DFT results

Crystal & Symmetry & Case & Functional & Calculated direct band gap [eV] & experiment \\
\hline
2H-SnS$_{2}$ & #164 & 2D sheet, 3 layers & HSE06 & 2.557 & bulk SnS2 (CdI2 type (C6), P-3m1): smallest direct gap = 2.88 eV (direct transition, optical absorption) \\
fluorite CdF2 & Fm-3m & (110) surface, 11.2 Å film & HSE06@PBE & 5.332 & bulk CdF2 (Fm-3m): smallest direct gap = 8.4 eV \\
NbYO$_{4}$ (100) & #4 & 15.6 Å film & PBE & 2.916 & bulk NbYO4 (monoclinic fergusonite, C2/c): band gap = 4.55 eV (powder, UV-vis diffuse reflectance) \\
GeS$_{2}$ & #137 & 2D sheet, 2 layers & HSE06@PBE & 2.545 & - \\
ZrHf$_{2}$S$_{6}$ & #148 & 2D sheet, 1 layer & PBE & 1.723 & - \\
Al$_{2}$BAs$_{3}$ & #156 & - & SCAN & 0.569 & - \\
SnCdO$_{3}$ & - & (0001) slab, about 15 Å thick (on the ordered crystal's own axes), with Sr for the outermost Cd & HSE06@PBE & 3.227 & - \\
SnZnO$_{3}$ (001) & #12 & 15.3 Å film & r2SCAN & 2.121 & bulk SnZnO3 (R-3): band gap = 3.7 eV (powder, optical absorption) \\